Simulation summary

* TlCdInI6 (space group P312): r2SCAN meta-GGA hole effective mass m_h* harmonically averaged over directions 0.722 m_e, frequency of the highest optical mode at Γ in the computed cell 138.2 1/cm
* La4Ba3Se9 (space group R3, No. 146): r2SCAN meta-GGA lowest zone-center optical phonon frequency (negative if imaginary) 46.68 1/cm, average high-frequency dielectric constant 5.306, zero-frequency electronic refractive index (directional average) 2.304, birefringence (n_e − n_o) 0.084
* Sn3Hf2S10 (space group P-3m1, No. 164): optB86b-vdW calculated direct band gap 1.611 eV
* InBiNa2Te4 (space group P2/m, No. 10): DFT (PBEsol) bulk modulus 31 GPa
* 2H-SiC (space group P63mc), -4.5% uniaxial strain along [0001], other dimensions held: vdW-DF2 E(ε) − E(0) 36.71 meV/atom, σ_uniaxial (tensile > 0) -24.11 GPa
* Cs2Rb2KNa3S4 (space group Fmm2): MACE-MPA-0+D3(BJ) (machine-learned potential) V/N 29.7 Å³/atom
* HgZn2AsI3 (space group Pm, No. 6): HSE06 hybrid DFT (remark: without LO-TO splitting) highest optical phonon frequency at Γ 253 1/cm
* Al3GaP2Bi2 (space group C2): r2SCAN meta-GGA calculated band-gap energy 1.17 eV
* tin tetrahydride (space group C2/c, No. 15), 2 GPa: HSE06+BSE refractive index n at 589 nm with electron-hole interaction 2.090
* GaBP2 (space group P3m1, No. 156), biaxially strained by +3% in the (0001) plane: DFT-LDA V/N 16.1 Å³/atom
* LuScTa2O8 (space group C2): r2SCAN meta-GGA calculated band-gap energy 4.35 eV
* Cd2SnSiSb4 (space group I-4): TASK hole effective mass m_h* harmonically averaged over directions 0.092 m_e
* CoNbTi4 (space group P4/mmm, No. 123), under +6.75% shear between [001] and [100]: HSEsol electronic density of states near the Fermi level (within about 0.2 eV) 0.753 states/eV per atom, spin polarization near E_F 3.85 %, highest spin moment of any atom 1.525 μB, E(ε) − E(0) 14.96 meV/atom, τ_shear 4.204 GPa
* Sc2S (space group P4/nmm, No. 129), +1.5% biaxial strain parallel to (100), zero out-of-plane strain: r2SCAN+D3(BJ) electronic density of states near the Fermi level (within about 0.2 eV) 0.715 states/eV per atom, E(ε) − E(0) 4.958 meV/atom, average in-plane normal stress (+ tensile, − compressive) 2.525 GPa
* Al3N2P (space group I-4m2, No. 119): HISS calculated band-gap energy 1.43 eV
* PbAlMn (space group I4mm, No. 107): r2SCAN meta-GGA (remark: doubtful: it relaxed to a cell whose proportions differ from the given one's by over 8%) calculated band-gap energy 0.00 eV
* Zr2B (space group R-3m, No. 166): DFT (PBEsol) lowest zone-center optical phonon frequency (negative if imaginary) 43.94 1/cm
* CdAu2GeSeSTe2 (space group Cm, No. 8): r2SCAN meta-GGA heat of formation -0.18 eV per atom
* Rh2CdIn (space group P4/mmm): PET-OMat-S (machine-learned potential) lowest zone-center optical phonon frequency (negative if imaginary) 124.7 1/cm
* CsLiPdH2 (space group I4mm): r2SCAN meta-GGA lowest zone-center optical phonon frequency (negative if imaginary) -123.7 1/cm
* CsIF6 (space group R-3m): HSE06 hybrid DFT (remark: without LO-TO splitting) highest optical phonon frequency at Γ 591 1/cm
* calcium metaniobate (space group C2/m, No. 12): PET-MAD-S 1.6 (machine-learned potential) (remark: without LO-TO splitting) highest optical phonon frequency at Γ 845 1/cm [expt.: CaNb2O6 (Pbcn): highest zone-centre phonon = 904 cm⁻¹ (powder, FT-Raman at room temperature)]
* Bi3Ni2Fe2Zr4Sb (space group C2, No. 5): r2SCAN meta-GGA heat of formation -0.43 eV per atom
* InCu3Mg4 (space group P4/mmm, No. 123): HSE06 hybrid DFT (remark: without LO-TO splitting) highest optical phonon frequency at Γ 282 1/cm
* ZnMoNbTi (space group P4mm, No. 99): rVV10 V/N 16.5 Å³/atom
* ZrSSe (space group P3m1, No. 156), biaxially strained by +3% in the (0001) plane: DFT-LDA V/N 23.2 Å³/atom
* Ba2CrO4 (space group I4/mmm), on the lattice of Ba2MoO4: MN15-L net spin moment 0.29 μB/atom
* Au2RbCsTe2Se4 (space group C2, No. 5), ε_[100] = +0.5%, uniaxial: DFT (PBEsol) V/N 31.1 Å³/atom
* ZrPtGe (space group F-43m): DFT (PBEsol) m_e* 1.11 m_e
* Al5Nb3 (space group Cmmm, No. 65): GAM (remark: without LO-TO splitting) highest optical phonon frequency at Γ 378 1/cm
* Al3Bi2SbO6 (space group C2/m): MACE-MPA-0 (machine-learned potential) heat of formation -2.04 eV per atom
* Hg5SSeTe3 (space group R3m, No. 160), uniaxial [0001] strain of +2%, laterally clamped: SOGGA (remark: without LO-TO splitting) highest optical phonon frequency at Γ 238 1/cm